Simulation summary

We ran DFT-PBEsol on the (110) surface of Co (space group Fm-3m) (3.7 Å film) and found that its work function is 4.49 eV. As measured, Co (fcc, Fm-3m) has a work function of 5 eV. We ran DFT-r2SCAN on the (11-20) surface plane of Nb2CN (space group R-3m, rhombohedral) (9.5-Å-thick slab) and found that its work function is 3.52 eV. We ran DFT-PBEsol on ordered RuGa0.5Al0.5 (space group P4/mmm, tetragonal) and found that its lattice constant a is 2.984 Å, its lattice constant c is 5.961 Å, its density is 9.347 g/cm³, its mean distance to the nearest neighbour is 2.582 Å and its shortest distance between two atoms is 2.580 Å. When the (001) surface of anatase IrO2 (space group I41/amd) (7.2 Å film) is calculated with DFT-PBEsol, the computed band gap is 0.00 eV. When bulk IrO2 (rutile, P42/mnm) is measured, the band gap is 0 eV (metallic, no gap). When the (110) surface plane of molybdenum (Mo) (15.7-Å-thick slab) is calculated with WC, the density of states within about 0.2 eV of the Fermi level is 0.791 states/eV per atom. We ran DFT (LDA) on substitutional bismuth on the silicon site (Bi_Si) in Hg6Si2O7 (space group C2/m, monoclinic) (substitution level 1/4) and found that its computed widest gap near the Fermi level is 1.407 eV and its computed gap between filled and empty levels is 0.000 eV. When substitutional bismuth on the tantalum site (Bi_Ta) in Ta3CN2 (space group R32, rhombohedral) (substitution level 1/12) is calculated with DFT-PBEsol, the substitution energy is 5.98 eV. When the (11-20) surface plane of ordered Cd0.2Zn0.8S0.6Te0.4 (space group R3m, rhombohedral) (4.1-Å-thick slab) is calculated with DFT-PBE, the mean distance to the nearest neighbour is 2.359 Å, the distance between the film's outermost nuclei is 2.925 Å and the shortest distance between two atoms is 2.263 Å. When Sb substituting for W (site 1 of 2) in TaW2MoS8 (space group Pmm2) (1 in 4) is calculated with PBE+D3(BJ), the lattice constant a is 3.265 Å, the lattice constant b is 12.04 Å, the lattice constant c is 5.619 Å, the mean distance from the doped site to its 6 nearest neighbours is 2.577 Å and the change in volume per atom is 4.270 %. When a free-standing 2D crystal of orthorhombic germanium monosulfide (space group Pnma, orthorhombic) (2 ML) is calculated with PBE0@PBE, the computed band gap is 2.76 eV. Measurements on GeS (Pnma) find a band gap of 1.6 eV (nanostructure, 60 layers, absorption edge). When GaAlNP (space group R3m, rhombohedral) is calculated with MACE-MPA-0 (machine-learned potential) (remark: without LO-TO splitting), the highest zone-center phonon is 591 cm⁻¹. We ran DFT-PBEsol on the (0001) surface plane of Li3Al2 (space group R-3m, rhombohedral) (14.0-Å-thick slab) and found that its mean distance to the nearest neighbour is 2.689 Å, its distance between the film's outermost nuclei is 12.79 Å and its shortest distance between two atoms is 2.664 Å.